First-principles data

Ti2GaP [#166]; PET-MAD-S 1.6 (machine-learned potential); lowest q = 0 optical phonon frequency ν_opt (minus sign if imaginary): 168.0 cm⁻¹
hexagonal cadmium telluride, pressurized to 2 GPa; GGA-PBEsol; atomic volume: 32.8 Å³/atom [measured: CdTe (F-43m) at ambient pressure: volume 34.01 Å³/atom (diffraction)]
strontium thiogallate (SrGa2S4) [#97]; GGA-PBEsol; heat of formation: -1.19 eV/atom
wurtzite cadmium sulfide; HSE; computed Eg: 1.98 eV [measured: band gap 2.42 eV (wurtzite, at Γ)]